Computed values

Co₅Hg (#65) was studied in r2SCAN, where its lowest optical phonon at the zone centre (negative if imaginary) equals 98.60 cm⁻¹.
Within MACE-MPA-0 (machine-learned potential), Cd₂PbS₃ (#164) is found to have an elastic constant C44 of 29.09 GPa, a Poisson's ratio (Hill average) of 0.324, a longitudinal speed of sound in a polycrystal of 3.894 km/s, a transverse speed of sound in a polycrystal of 1.988 km/s and an elastic Debye temperature of 234.2 K.
Within r2SCAN, Co2AuSn (P4/mmm) (remark: doubtful: it relaxed to a cell whose proportions differ from the given one's by over 8%) is found to have a density of states within about 0.2 eV of the Fermi level of 0.610 states/eV per atom, a mean Fermi velocity of 4.342 10⁵ m/s, a spin polarisation near the Fermi level of -46.87 % and a largest spin moment on one atom of 1.692 μB.
Within r2SCAN, Zr3Ta2AlC2 (P3m1) is found to have a volume of 16.6 Å³ per atom.
Ge₂NbTaZr₂ (#71) (ε_biax = +1.2% in the (001) plane) was studied in r2SCAN, where its energy relative to the unstrained cell equals 5.213 meV/atom and its mean in-plane stress, positive in tension equals 3.693 GPa.
Within r2SCAN+D4, C₂H₆Hg₂O₆Se₂ (#15) (6 GPa) is found to have a mean electron effective mass of 0.47 electron masses.
Co3Cd2 (P4/mmm) was studied in LDA, where its theoretical band gap equals 0.00 eV.
Br₆CsMo (#166) was studied in PBEsol+DMFT, where its largest lasting moment of a d shell in the paramagnet equals 1.010 μB, its largest instantaneous moment of a d shell equals 1.909 μB and its mass enhancement of the quasiparticles equals 1.684.
Within HSE06, Ag₂Ba₂S₅U (#12) is found to have a largest spin moment on one atom of 2.063 μB.
La2Cu3Al4Ge (P-4m2) was studied in PBEsol, where its volume equals 18.5 Å³ per atom.
As₃Sr₂Zn₂ (#12) (ε_biax = -2.4% in the (001) plane) was studied in N12, where its volume equals 22.4 Å³ per atom. When unstrained As3Sr2Zn2 (C2/m) is measured, the volume is 23.86 Å³/atom (173 K, diffraction).
Within HSE06, In₅Ir₂ (#15) is found to have a formation energy of -0.30 eV per atom.
RhNi7 (Fm-3m) was studied in MACE-MPA-0 (machine-learned potential), where its formation energy equals 0.03 eV per atom.
BiBr₆CsSn (#163) was studied in PBEsol, where its energy relative to the P312 order equals -0.145 meV/atom and its hole mass (harmonic mean over directions) equals 5.326 m_e.
Cu₁₂NbTi₂ (#87) (15 GPa) was studied in PET-OMat-S (machine-learned potential), where its volume equals 11.8 Å³ per atom.
Al₂O₆SnSr (#155) was studied in rigid-ion Morse (force field), where its volume equals 10.5 Å³ per atom.